First-principles data

With DFT (r2SCAN), we obtain for the RuGaAl(010) surface (space group Fdd2, orthorhombic) a surface energy of 1.93 J/m².
Calculations on Al2(B3O7)(OH) (space group Pnma) with DFT (r2SCAN) yield a volume of 12.5 Å³ per atom. Measurements on it find a volume of 12.45 Å³/atom (293 K, diffraction).
With DFT (r2SCAN), we obtain for Ti2V2Mo6ZnGe3C8 (space group Cm) an energy of formation of -0.34 eV per atom.
With r²SCAN+rVV10, we obtain for PbZrI6 (space group P-31c, trigonal) a volume of 41.8 Å³ per atom.
Calculations on the (110) surface of Ti2WNi (space group Fm-3m) (no spin) with DFT (PBEsol) yield a work function of 4.51 eV.
With r²SCAN+rVV10, we obtain for CuNbF8 (space group P-1, triclinic) a shear modulus of 15 GPa and a Young's modulus of 37 GPa.
Calculations on CoO (space group P4/nmm) with r²SCAN+U+rVV10 yield a density of 5.62 g/cm³ and an energy above competing phases of 303 meV/atom. Experiment gives CoO (fcc, Fm-3m) a density of 6.45 g/cm³.
Calculations on triclinic La2W2O9 with hybrid DFT (HSE06) yield a volume of 13.6 Å³ per atom. Experiment gives it a volume of 13.37 Å³/atom (293 K, diffraction).
With hybrid DFT (HSE06), we obtain for NiHf6Te8 (space group R-3, rhombohedral) a calculated band gap of 0.00 eV.
Calculations on Ir4Ge5 (space group P-4c2, tetragonal) with DFT (PBEsol) yield a density of 12.99 g/cm³.
With DFT (r2SCAN), we obtain for ScMn2Co2Ni2Sb3 (space group I-4m2) a calculated band gap of 0.00 eV.
Calculations on CoNiAlSi2 (space group P3m1, trigonal) with DFT (r2SCAN) yield a bulk modulus of 191 GPa.
Calculations on TlGa2(BO3)3 (space group P-3c1, trigonal) with r²SCAN+rVV10, averaged at 300 K yield a mean hole mass of 3.17 mₑ.
With hybrid DFT (HSE06), we obtain for LiCu3Zr2O6 (space group P63/mcm, hexagonal) a calculated least direct gap of 3.67 eV and a calculated band gap with spin-orbit coupling of 3.55 eV.
Calculations on InAl(BO3)2 (space group R-3, rhombohedral) with hybrid DFT (HSE06) yield a net moment of 0.00 μB per atom.
With DFT (r2SCAN), we obtain for Ti2GeO6 (space group P321, trigonal) an energy of formation of -2.79 eV per atom.
Calculations on AlCrO3 (space group P63/mmc, hexagonal) with DFT (r2SCAN) yield a bulk modulus of 232 GPa.
Calculations on In2VO4(PO4) (space group Amm2, orthorhombic) with DFT (r2SCAN) yield a shear modulus of 49 GPa and a Young's modulus of 125 GPa.
With DFT (r2SCAN), we obtain for MgRhSn2 (space group P21/c) a density of 7.39 g/cm³, an energy above competing phases of 112 meV/atom, a cohesive energy of 3.71 eV/atom and a states at Fermi level of 0.38 per eV per atom.
With hybrid DFT (HSE06), we obtain for LiMnPd14S16 (space group P1, triclinic) a calculated band gap of 0.90 eV.
With DFT (r2SCAN), we obtain for Cu4GaTi3Ru4O24 (space group Immm, orthorhombic) a net moment of 0.00 μB per atom.
Calculations on Th3Te (space group P4/nmm, tetragonal) with DFT (r2SCAN) yield a volume of 32.1 Å³ per atom.
With DFT (r2SCAN), we obtain for NaSr3SbO6 (space group C2/c, monoclinic) a volume of 15.2 Å³ per atom.
Calculations on Zn3AlAsSe3 (space group C2221, orthorhombic) with DFT (r2SCAN) yield a density of 4.81 g/cm³ and a cohesive energy of 3.03 eV/atom.
With r²SCAN+rVV10, against HSE06's band edges, we obtain for germanium substituting for arsenic (GeAs) in Bi7As9O24 (space group P1, triclinic) a defect's donor level, below the conduction-band bottom of 1.76 eV, a defect's acceptor level, above the valence-band top of 1.97 eV and a defect's deepest level, from the nearer band edge of 1.76 eV.
With DFT (r2SCAN), we obtain for Ba8Nb7O24 (space group P3m1) (remark: with most of the surface rearranged) an elongation of the equilibrium shape of 1, a flatness of the equilibrium shape of 1.71, a share of the equilibrium shape on its main form of face of 47 %, a mean surface energy of the equilibrium shape of 0.76 J/m², a formation energy of a 5 nm particle of -3.044 eV per atom and a sphericity of the equilibrium shape of 0.84.
Calculations on 3R-CuAlO2 with an optimally tuned hybrid (PBE-based) yield a tuned share of exact exchange at short range of 25.9 % and a spread of the Wannier function that it's tuned on of 0.92 Å².
Calculations on Cs3RbPtTe (space group Pmc21, orthorhombic) with DD-r²SCANH with spin-orbit coupling yield a calculated band gap of 2.85 eV.
Calculations on Cu7ScAl6O14 (space group R-3, rhombohedral) with HSEsol yield an energy of formation of -2.29 eV per atom.
With DD-r²SCANH with spin-orbit coupling, we obtain for InGaAl2Sb4 (space group I-42m, tetragonal) a calculated band gap of 1.00 eV.
Calculations on YHgIO6 (space group P312) with r²SCAN+rVV10 yield an energy of formation of -1.32 eV per atom.
Calculations on Ba3V2O8 (space group R-3m, rhombohedral) with r²SCAN+U yield a volume of 15.9 Å³ per atom. Experimentally, it has a volume of 15.88 Å³/atom (diffraction).